Calculated properties

Task: estimate the DFT (PBEsol) result for Cu2CoAl4 intermetallic (P4/mmm).
Answer: lowest Γ-point phonon frequency excluding acoustic modes (imaginary reported as negative) 131.9 cm^-1

Task: estimate the DFT-LDA result for Ti2Ag3 intermetallic (Cmcm).
Answer: net magnetic moment μ 0.36 μB/atom

Q: What does DFT (PBEsol) give for Mn2Co2Pd2GaAl (P-4m2)?
A: The lowest Γ-point phonon frequency excluding acoustic modes (imaginary reported as negative) is 94.99 cm^-1.

Task: estimate the DFT (PBEsol) result for VFe2S4 (vanadium iron sulfide) (Cm).
Answer: formation energy per atom -0.77 eV/atom

Task: estimate the DFT (PBEsol) result for In2Al2BP5 (Cm) (+2.4% biaxial strain in the (010) plane).
Answer: E_strain 12.83 meV atom⁻¹ and average in-plane normal stress (+ tensile, − compressive) 4.236 GPa

Q: What does DFT (PBEsol) give for NaInMoF6 (P312)?
A: The C13 is 16.96 GPa, the C33 is 21.92 GPa, the C44 is 9.95 GPa, the maximum local spin moment is 1.664 Bohr magnetons, the polycrystalline Poisson's ratio ν (Hill average) is 0.348 and the longitudinal wave velocity of the polycrystalline aggregate is 3.005 km/s.

Task: estimate the WC result for CaFeNiSi2 (calcium iron nickel silicide) (I-4m2) (-1% biaxial strain in the (001) plane).
Answer: E_strain 2.409 meV atom⁻¹ and average in-plane normal stress (+ tensile, − compressive) -2.570 GPa

Task: estimate the r2SCAN meta-GGA result for Nb2VNi intermetallic (Ama2) (-0.8% uniaxial strain along [010]).
Answer: lattice parameter a 4.990 Å, unit-cell parameter b 6.906 Å, c-axis length 6.965 Å, D_calc 8.175 g/cm^3, ⟨dNN⟩ 2.516 Å and shortest V–neighbor distance in the first coordination shell 2.437 Å

Q: What does MACE-MPA-0 (machine-learned potential) give for BaZnSi (barium zinc silicide) (P63/mmc) (+2.4% biaxial strain in the (10-10) plane)?
A: The average volume per atom is 28.4 A^3/atom.
As measured, unstrained BaZnSi (P63/mmc) has a volume of 26.90 Å³/atom (diffraction).

Task: estimate the PBEsol+DMFT result for Ti6CuP2 (titanium copper phosphide) (P-62m).
Answer: maximum long-time d-shell magnetic moment in the paramagnetic phase 0.175 Bohr magnetons, maximum equal-time d-shell moment 1.652 Bohr magnetons and quasiparticle mass renormalization 1.214

Q: What does DFT-LDA give for Cs3Hg3P2 (cesium mercury phosphide) (R-3m) (remark: doubtful: it includes the strain energy of another functional's geometry)?
A: The formation energy per atom is -0.14 eV/atom.

Task: estimate the rev-vdW-DF2 result for Hf4ZrS8Te2 (C2/m).
Answer: average volume per atom 24.5 A^3/atom

Task: estimate the HSE06 hybrid DFT result for AlIn3Ge4O14 (R-3m).
Answer: average volume per atom 10.1 A^3/atom

Q: What does DFT (PBEsol) give for Pd2CdAuZn intermetallic (Cmcm)?
A: The average DOS within approximately ±0.2 eV of the Fermi level is 0.280 states/eV per atom, the G_VRH is 47.91 GPa, the E_VRH is 129.9 GPa, the polycrystalline Poisson's ratio ν (Hill average) is 0.356, the longitudinal wave velocity of the polycrystalline aggregate is 4.125 km/s and the polycrystalline transverse sound velocity is 1.953 km/s.

Q: What does SevenNet-0 (machine-learned potential) give for Mg3CdIr4Rh4Al4 (P-43m)?
A: The formation energy per atom is -0.70 eV/atom.

Task: estimate the PET-OMat-S (machine-learned potential) result for Ag4SiGeS6 (P1) (remark: without LO-TO splitting).
Answer: maximum zone-center phonon frequency (no LO-TO splitting) 536 cm^-1

Task: estimate the DFT (PBEsol) result for CsBrF2 (P63/mmc) (on the lattice of CsIF2).
Answer: C11 14.98 GPa, C12 7.63 GPa, C13 7.93 GPa, C33 16.51 GPa and C44 0.05 GPa

Task: estimate the DFT (PBEsol) result for LiBa2AgAs2 (lithium barium silver arsenide) (P-6m2).
Answer: average volume per atom 26.5 A^3/atom

Task: estimate the DFT-LDA result for TiSnSSe3 (Cm) (-1% biaxial strain in the (100) plane).
Answer: average DOS within approximately ±0.2 eV of the Fermi level 0.299 states/eV per atom

Task: estimate the r2SCAN meta-GGA result for LiGe6 (lithium germanide) (Cmcm).
Answer: formation energy per atom 0.07 eV/atom

Task: estimate the r2SCAN meta-GGA result for Cr10FeCo intermetallic (I4/mmm) (remark: doubtful).
Answer: net magnetic moment μ 0.43 μB/atom

Task: estimate the r2SCAN meta-GGA result for beta-Mn2V2O7.
Answer: maximum local spin moment 4.163 Bohr magnetons
In the lab, Mn2V2O7 (alpha, triclinic, P-1) shows an ordered moment of 5.19 μB (single crystal, for Mn, 4 K, single-crystal neutron diffraction refinement).

Task: estimate the r2SCAN meta-GGA result for Mn6C2O (Cmmm).
Answer: calculated band gap 0.00 eV

Q: What does HSE06 hybrid DFT give for RuCoCu2Al2 intermetallic (Fmm2)?
A: The net magnetic moment μ is 0.53 μB/atom.

Task: estimate the DFT (PBEsol) result for Ti2Si2O7 (C2/m) (+1.5% uniaxial strain along [010]).
Answer: distance from Ti to its farthest first-shell neighbor 2.096 Å and ⟨ε⊥⟩ -0.563 %

Task: estimate the r2SCAN+rVV10 result for GeSe (Pmma) (on the lattice of GeS).
Answer: average DOS within approximately ±0.2 eV of the Fermi level 0.073 states/eV per atom

Q: What does DFT-LDA give for RbTiBr3 (P63/mmc) (-0.8% biaxial strain in the (11-20) plane)?
A: The average DOS within approximately ±0.2 eV of the Fermi level is 0.529 states/eV per atom and the maximum local spin moment is 1.058 Bohr magnetons.

Q: What does r2SCAN meta-GGA give for Ga2CrTeO8 (Cmmm) (-2.4% biaxial strain in the (001) plane)?
A: The distance from Ga to its farthest first-shell neighbor is 1.966 Å and the εzz (z normal to the (001) plane) is 1.600 %.

Task: estimate the PET-OMAD-S (machine-learned potential) result for TlGeSbBr6 (P312).
Answer: G_VRH 4.96 GPa, E_VRH 13.46 GPa, C11 27.25 GPa, C12 17.15 GPa, C13 12.04 GPa and C33 15.08 GPa

Task: estimate the PET-MAD-S 1.6 (machine-learned potential) result for BaInSiF (P4/nmm).
Answer: average volume per atom 24.0 A^3/atom

Task: estimate the PET-OMAD-S (machine-learned potential) result for La2RhPt3Sn4 intermetallic (P-4m2).
Answer: formation energy per atom -0.85 eV/atom

Task: estimate the r2SCAN+rVV10 result for SnPtSSe3 (P3m1) (+1.5% shear strain between [0001] and [11-20]).
Answer: calculated Eg^dir 1.266 eV